According to r2SCAN + spin-orbit coupling, alpha-TiNI in Pmmn (remark: The undoped crystal's own electrons and holes change the coefficient by 10 μV/K or more up to 10¹⁹ per cm³ at 300 K, up to 10²⁰ at 600 K and up to 10²⁰ at 900 K, and the second set's often at heavier doping and lower temperature too. Those values, of which some even have their sign reversed, hang on the gap, and on giving electrons and holes the same relaxation time. r2SCAN usually makes a gap too narrow. HSE06 gives these bands a gap of 0.47 eV) has an intrinsic charge-carrier density (n_i, 300 K) of 5e+18 per cm³, an intrinsic charge-carrier density (n_i, 600 K) of 1.8e+19 per cm³ and an intrinsic charge-carrier density (n_i, 900 K) of 4.3e+19 per cm³. In experiments on ZnSe (zincblende, F-43m), the highest zone-centre phonon is 207 cm⁻¹ (Raman scattering). At the DFT-r2SCAN level, ZnSe in R3m (remark: without LO-TO splitting) shows a highest Γ-point phonon frequency of 228 cm^-1. According to DFT-r2SCAN, YPd2Ga in Pnma has a square root of the a-axis mean-square displacement of Y at 298 K of 0.089 angstrom, a √⟨u_b²⟩ of Y at 298 K of 0.115 angstrom, a root mean square atomic displacement (Y, ∥ c, 298 K) of 0.085 angstrom, a square root of the a-axis mean-square displacement of Pd at 298 K of 0.097 angstrom, a √⟨u_b²⟩ of Pd at 298 K of 0.080 angstrom and a root mean square atomic displacement (Pd, ∥ c, 298 K) of 0.107 angstrom. According to r2SCAN+U, Ca2V3O8 in P6_3 has a Ca root mean square displacement (1D RMSD) at 298 K of 0.088 angstrom, a V root mean square displacement (1D RMSD) at 298 K of 0.082 angstrom and an O root mean square displacement (1D RMSD) at 298 K of 0.089 angstrom. At the DFT-r2SCAN level, CaNbO3 in Pnma shows a superconducting energy gap of 0.024 meV, a superconducting London penetration depth of 56 nm, a coherence length in the superconducting state of 3200 nm, a phonon-enhanced Sommerfeld coefficient of 5.1 mJ/(K² mol of formula units), a N_↑(E_F) + N_↓(E_F) of 0.32 per eV per atom and a ħΩ_p of 4.1 eV. At the DFT-HSE06 level, W2MoSe4S2 in P3m1 shows an electronic part of the relative permittivity (ε_el) of 10.9, a refractive index of 3.30, a birefringence of 1.439, a reflectance R (hν < E_g) of 0.286 and a high-frequency polarizability α_∞ of 33.6 Å³ per formula unit. According to r2SCAN and r2SCAN+rVV10, UB2O6 in C2/c has an electronic part of the relative permittivity (ε_el) of 3.21, a lattice contribution to the static dielectric constant of 3.67, a refractive index of 1.79, a birefringence of 0.192, a reflectance R (hν < E_g) of 0.080 and a high-frequency polarizability α_∞ of 11.3 Å³ per formula unit. According to HSE06 + spin-orbit coupling, mobile holes (h⁺) in monetite (CaHPO4) in P1 (remark: The holes are so heavy that they may hop rather than move in bands, which the calculation assumes) has a Seebeck coefficient (1e+18 cm⁻³ doping, 900 K) of 815 μV/K, a Seebeck coefficient (1e+19 cm⁻³ doping, 900 K) of 617 μV/K, a Seebeck coefficient (1e+20 cm⁻³ doping, 900 K) of 418 μV/K and a Seebeck coefficient (1e+21 cm⁻³ doping, 900 K) of 220 μV/K. At the DFT-r2SCAN level, RhSn2 in I4/mcm shows a first moment of the normalized rhodium partial phonon density of states of 124 cm^-1 and a first moment of the normalized tin partial phonon density of states of 118 cm^-1. According to r2SCAN+rVV10, Au2TeS in Cm (at 300 K) has a cubic anharmonicity of the forces at classical thermal amplitudes as a percentage of the harmonic term of 20, a four-phonon percentage of the total scattering rate of heat-carrying phonons of 18 and a percentage of κ_lat carried by phonon coherences of 0.00. According to r2SCAN+U, LaMnO4 in P2_1/c has a square root of the a-axis mean-square displacement of O at 298 K of 0.100 angstrom, a √⟨u_b²⟩ of O at 298 K of 0.109 angstrom and a root mean square atomic displacement (O, ∥ c, 298 K) of 0.103 angstrom. According to r2SCAN+U, Li2MnSiO4 in Pc has an average second-order on-site IFC of Li atoms of 74 N/m, an average second-order on-site IFC of Mn atoms of 185 N/m, an average second-order on-site IFC of Si atoms of 719 N/m and an average second-order on-site IFC of O atoms of 277 N/m.